{"compound": "Na2CN2", "space_group": "C2/m", "method": "DFT-r2SCAN", "bulk modulus K [GPa]": 48}
{"compound": "V2CuGa4", "space_group": "P4/mbm", "method": "DFT-r2SCAN", "bulk modulus K [GPa]": 106}
{"compound": "In3AlO6", "space_group": "Ia-3", "method": "DFT-r2SCAN", "bulk modulus K [GPa]": 181}
{"compound": "YNi4Ge", "space_group": "Cccm", "method": "DFT-r2SCAN", "bulk modulus K [GPa]": 162}
{"compound": "EuZnIn12Se7S7", "space_group": "P1", "method": "r2SCAN+rVV10", "bulk modulus K [GPa]": 28}
{"compound": "InAl3P4", "space_group": "Pmn2_1", "method": "DFT-r2SCAN", "bulk modulus K [GPa]": 85}
{"compound": "ScSbS3", "space_group": "P2_1/m", "method": "r2SCAN+rVV10", "bulk modulus K [GPa]": 36}
{"compound": "Tb2Pd2Sn", "space_group": "P4/mbm", "method": "DFT-r2SCAN", "bulk modulus K [GPa]": 97}
{"compound": "YPt5Si", "space_group": "P4/mmm", "method": "DFT-r2SCAN", "bulk modulus K [GPa]": 203}
{"compound": "TaNi", "space_group": "P4/nmm", "method": "DFT-r2SCAN", "bulk modulus K [GPa]": 228}
{"compound": "AgMgBeAlSe4", "space_group": "I-4", "method": "r2SCAN+rVV10", "bulk modulus K [GPa]": 64}
{"compound": "YPtSbO6", "space_group": "P-31c", "method": "DFT-r2SCAN", "bulk modulus K [GPa]": 165}
{"compound": "fluorite-type CuAl2", "space_group": "Fm-3m", "method": "DFT-r2SCAN", "bulk modulus K [GPa]": 108, "measured": "CuAl2 (I4/mcm): bulk modulus 113.4 GPa (4.2 K, ultrasonic pulse-echo)"}
{"compound": "K2ZnZrSe3S", "space_group": "Cm", "method": "r2SCAN+rVV10", "bulk modulus K [GPa]": 41}
{"compound": "Cd27Te19Se8", "space_group": "F-43m", "method": "r2SCAN+rVV10", "bulk modulus K [GPa]": 37}
{"compound": "1T-GeS2", "space_group": "P-3m1", "method": "r2SCAN+rVV10", "bulk modulus K [GPa]": 42, "measured": "GeS2 (amorphous): bulk modulus 13.5 GPa"}
{"compound": "Ta2WAu", "space_group": "Fm-3m", "method": "DFT-r2SCAN", "bulk modulus K [GPa]": 235}
{"compound": "Fe2O2(TeO3)", "space_group": "P-1", "method": "r2SCAN+U", "bulk modulus K [GPa]": 53}
{"compound": "YAu3Zn2", "space_group": "P63/mmc", "method": "DFT-r2SCAN", "bulk modulus K [GPa]": 111}
{"compound": "CrSnTe2", "space_group": "R-3m", "method": "r2SCAN+rVV10", "bulk modulus K [GPa]": 55}
{"compound": "MgTa6O16", "space_group": "Pm", "method": "DFT-r2SCAN", "bulk modulus K [GPa]": 239}
{"compound": "YZrGe2", "space_group": "Pmn2_1", "method": "DFT-r2SCAN", "bulk modulus K [GPa]": 104}
{"compound": "Sc2Ta2Ni2Pt3", "space_group": "I4/mmm", "method": "DFT-r2SCAN", "bulk modulus K [GPa]": 176}
{"compound": "LaNiIn", "space_group": "Pnma", "method": "DFT-PBEsol", "bulk modulus K [GPa]": 81}
{"compound": "LiCrF6", "space_group": "Pna2_1", "method": "r2SCAN+U+rVV10", "bulk modulus K [GPa]": 22}
{"compound": "Sr8O7", "space_group": "Fm-3m", "method": "DFT-r2SCAN", "bulk modulus K [GPa]": 78}
{"compound": "CsSc3In2Se6", "space_group": "P-1", "method": "DFT-r2SCAN", "bulk modulus K [GPa]": 22}
{"compound": "Cs5Mo4AsO16", "space_group": "P-1", "method": "DFT-r2SCAN", "bulk modulus K [GPa]": 22}
{"compound": "perovskite InCrO3", "method": "r2SCAN+U", "bulk modulus K [GPa]": 213}
{"compound": "BaYAuTe3", "space_group": "Cmcm", "method": "r2SCAN+rVV10", "bulk modulus K [GPa]": 43}
{"compound": "LaCdTiNbO7", "space_group": "Imma", "method": "DFT-PBEsol", "bulk modulus K [GPa]": 178}
{"compound": "Hf3AsS3", "space_group": "P6_3/m", "method": "DFT-r2SCAN", "bulk modulus K [GPa]": 74}